{"compound": "Ni1 P4 Pt3 Ru4", "space_group": "#215", "method": "SevenNet-0 (machine-learned potential)", "V/N [Å^3/atom]": 14.4}
{"compound": "Al1 Ru1", "space_group": "#10", "system": "on the lattice of AgAl", "method": "r2SCAN", "density of states within about 0.2 eV of the Fermi energy [states/eV per atom]": 0.961, "directionally averaged bare plasma frequency [eV]": 3.541, "direction-averaged ρλ [10⁻¹⁶ Ω m²]": 12.52}
{"compound": "B2 Co1 Fe1", "space_group": "#44", "system": "on the lattice of FeRuB2", "method": "r2SCAN", "total magnetic moment per atom [μB/atom]": 0.53}
{"compound": "SrRh2GeP", "space_group": "I4mm", "method": "BEEF-vdW", "remark": "doubtful: it relaxed to a cell whose proportions differ from the given one's by over 8%", "density of states within about 0.2 eV of the Fermi energy [states/eV per atom]": 0.441}
{"compound": "As2 Au1 Ba2 Li1", "space_group": "#187", "method": "SevenNet-0 (machine-learned potential)", "isotropic shear modulus μ (Hill approximation) [GPa]": 19.13, "Hill Young's modulus EH [GPa]": 49.80, "elastic modulus C11 [GPa]": 77.91, "elastic modulus C12 [GPa]": 37.64, "elastic modulus C13 [GPa]": 25.25, "elastic modulus C33 [GPa]": 55.02}
{"compound": "Ra2 S3 Sr1", "space_group": "#71", "method": "HSE06", "calculated band gap [eV]": 3.30}
{"compound": "IrPdZnGa", "space_group": "F-43m", "method": "PBEsol+SOC", "calculated band gap [eV]": 0.00}
{"compound": "half-Heusler TiIrAs", "space_group": "#216", "system": "-1% biaxial strain in the (001) plane", "method": "PET-OMAD-S+D3(BJ) (machine-learned potential)", "E_strained − E_unstrained [meV/atom]": 1.697, "average in-plane stress (σxx + σyy)/2 (tensile > 0) [GPa]": -1.703}
{"compound": "SnSi4Ge2C", "space_group": "Pm", "method": "HSE06", "V/N [Å^3/atom]": 19.4}
{"compound": "Ba2 Pb1 Si1 Zn2", "space_group": "#187", "method": "N12", "calculated band gap [eV]": 0.00}
{"compound": "theta-Al2O3", "space_group": "C2/m", "system": "-1% biaxial strain in the (001) plane", "expt.": "unstrained Al2O3 (α, R-3c): band gap = 8.7 eV (single crystal)", "method": "r2SCAN", "calculated Eg^dir [eV]": 6.020}
{"compound": "Ca1 Ge1 In2 Si1", "space_group": "#12", "method": "BEEF-vdW", "density of states within about 0.4 eV of the Fermi energy [states/eV per atom]": 0.177}
{"compound": "Ir2PtRhAl2", "space_group": "P4mm", "method": "PBEsol", "V/N [Å^3/atom]": 13.8}
{"compound": "NaCl-type NaBr", "expt.": "volume = 26.65 Å³/atom (305 K, diffraction)", "method": "r2SCAN", "V/N [Å^3/atom]": 26.1}
{"compound": "Cl3 I3 In1 Na3", "space_group": "#1", "method": "PET-OMAD-S (machine-learned potential)", "remark": "doubtful: the cell and its end members may not have kept one structure", "E_mix (ref. Na3InCl6 and Na3InI6, both R-3) [meV/atom]": 12.33}
{"compound": "Mo5 W1", "space_group": "#12", "method": "HSE12s", "calculated band gap [eV]": 0.00}